Simulation summary

Calculations on La3AgIn2Se8 in Cmc21 with r2SCAN yield a crystallographic density Dx of 6.30 g/cm3, an energy above the lowest-energy combination of other phases of 23 meV/atom and a cohesive energy (E_coh) of 4.35 eV/atom.
Calculations on YRuSi3 in I4mm with r2SCAN yield a crystallographic density Dx of 5.37 g/cm3, an energy above the lowest-energy combination of other phases of 37 meV/atom, a cohesive energy (E_coh) of 5.58 eV/atom and a DOS at EF of 0.36 per eV per atom.
With time-dependent r²SCAN, we obtain for V5S8 in C2/m an energy of the dominant peak in the electron energy-loss spectrum from time-dependent DFT of 22.1 eV.
With the Boltzmann equation for a metal (r²SCAN, scaled by Ziman's formula, with PBEsol's spin-orbit correction), we obtain for AlIr2O6 in P42/mnm (spin-orbit: if heavy) a phonon-limited resistivity at 77 K from the Ziman formula (r2SCAN, including any spin-orbit correction) of 2.12 uOhm cm.
Calculations on SiPF7 in P213 with r2SCAN yield a formation enthalpy of -2.98 eV/atom.
With Boltzmann equation in r²SCAN, we obtain for LuMgGaO4 in R3m (temperature: 300) an isotropic average of the lattice thermal conductivity tensor at room temperature (Boltzmann transport, r2SCAN meta-GGA) of 15.86 W m⁻¹ K⁻¹, a r2SCAN phonon thermal conductivity κph in the direction of poorest heat conduction at room temperature of 14.5 W m⁻¹ K⁻¹, a ratio of maximum to minimum directional lattice thermal conductivity at room temperature from the Boltzmann transport equation with the r2SCAN functional of 1.14, a mean ratio of phonon line width to phonon frequency at room temperature (DFT-BTE, r2SCAN) of 2.34 % and a Wigner coherence term as a fraction of the total lattice thermal conductivity at room temperature (r2SCAN, Boltzmann transport) of 1.78 %.
With a Pourbaix diagram (r²SCAN, with tabulated energies of ions and oxides), we obtain for Al20Si4P15 in Pmma (pH: 7) a Gibbs free energy relative to the stable Pourbaix phases at 1.23 V and pH 7 of 8.07 eV/atom, a proportion of atoms other than O and H forming aqueous or gaseous species at 1.23 V and pH 7 of 23 % and a volume ratio of oxygen-containing solid products to the parent phase at pH 7 and 1.23 V of 1.5.
Calculations on LiBe2AlS4 in Pc with DD-r²SCANH yield a theoretical band gap of 5.67 eV.
Calculations on In2NbS2 in R3m with r²SCAN+rVV10 yield a crystallographic density Dx of 5.88 g/cm3, an energy above the lowest-energy combination of other phases of -3 meV/atom, a cohesive energy (E_coh) of 4.50 eV/atom and a DOS at EF of 0.25 per eV per atom.
With r²SCAN, quasi-harmonic to first order, we obtain for LiCu3 in Pm-3m an average linear CTE at room temperature (r2SCAN) of 18.4 ppm/K, a r2SCAN-calculated mean Grüneisen constant at room temperature of 1.78 and an isochoric temperature derivative of pressure at room temperature from r2SCAN of 5.72 MPa/K.
With Boltzmann equation in r²SCAN+U, we obtain for pyrochlore Lu2V2O7 (temperature: 300) a mean fractional phonon linewidth ⟨Γ/ω⟩ at room temperature from r²SCAN+U of 13.9 %.
Calculations on Ca2BiVO6 in Cmc21 with r²SCAN's bands fitted to HSE06's (with spin-orbit coupling) yield a band gap used in the calculation (HSE06 with spin-orbit coupling) of 4.03 eV.
Calculations on Ga2GeO5 in P-1 (temperature: 300) with r2SCAN yield a r2SCAN-BTE phonon thermal conductivity at room temperature, maximised over all directions of 11.48 W m⁻¹ K⁻¹, an average lattice thermal conductivity κL at room temperature without isotope scattering (Boltzmann transport equation, r2SCAN) of 9.72 W m⁻¹ K⁻¹, a four-phonon contribution to the total scattering rate of heat-carrying phonons at room temperature (BTE, r2SCAN) of 3.4 %, a MFP below which phonons contribute 50% of κ_lat at room temperature (r²SCAN, BTE) of 95.2 nm, a κL along a at room temperature (BTE, r2SCAN) of 8.37 W m⁻¹ K⁻¹ and a b-axis κl at room temperature obtained by solving the BTE with the r²SCAN functional of 10.49 W m⁻¹ K⁻¹.
Calculations on Na4Li2GeSbS2 in P1 with vdW-DF3-opt2 yield an atomic volume of 23.1 Å³/atom.
With r²SCAN+U, we obtain for CrTaO4 in P2/m an atomic volume of 11.4 Å³/atom.
Calculations on CoNiGa2 in Fm-3m with r²SCAN+rVV10 yield a rigidity modulus of 81 GPa and an elastic modulus (E) of 210 GPa.
With r2SCAN, we obtain for LaMgCo in Cmcm a rigidity modulus of 20 GPa and an elastic modulus (E) of 52 GPa.
With PBEsol, from the optical spectrum, we obtain for Be12SiB6 in P3m1 (wavelength: 633, thickness: 10) a conduction-electron plasma energy of 4.37 eV.
With HSE06, we obtain for MnAl3Sb3Se in R3m a largest site-resolved magnetic moment of 4.48 μB, a saturation magnetisation μ_0M_s of 0.00 T and an energy by which FM order is favored over the best competing order of -49 meV per magnetic atom.
With ensemble Monte Carlo (on r²SCAN's valleys corrected by HSE06), we obtain for Ga2Se5 in P21212 (bands: hse06, direction: fastest, kelvin: 300, field: 100, length: 50) an electron mobility parallel to the electric field (Monte Carlo) of 63 cm²/Vs.
With Boltzmann equation in r²SCAN, we obtain for BaLa2Nb2WO12 in C2/c (temperature: 600) a mean ratio of phonon line width to phonon frequency at 600 K (DFT-BTE, r2SCAN) of 10.66 %.
With HSE06, we obtain for Li2MgCdBi2 in P-4m2 (remark: without spin-orbit coupling) a theoretical band gap of 0.35 eV.
With r2SCAN, we obtain for Suzuki-type Li6MgBr8 in Fm-3m a r²SCAN fraction of the positive part of CTE(300 K) compensated by modes with γi < 0 of 0.00 % and a thermal pressure coefficient αK_T in the Dulong–Petit limit from r2SCAN of 3.46 MPa/K.
Calculations on CsCu3Se3 in Pm-3n with r2SCAN yield a bulk modulus B of 59 GPa.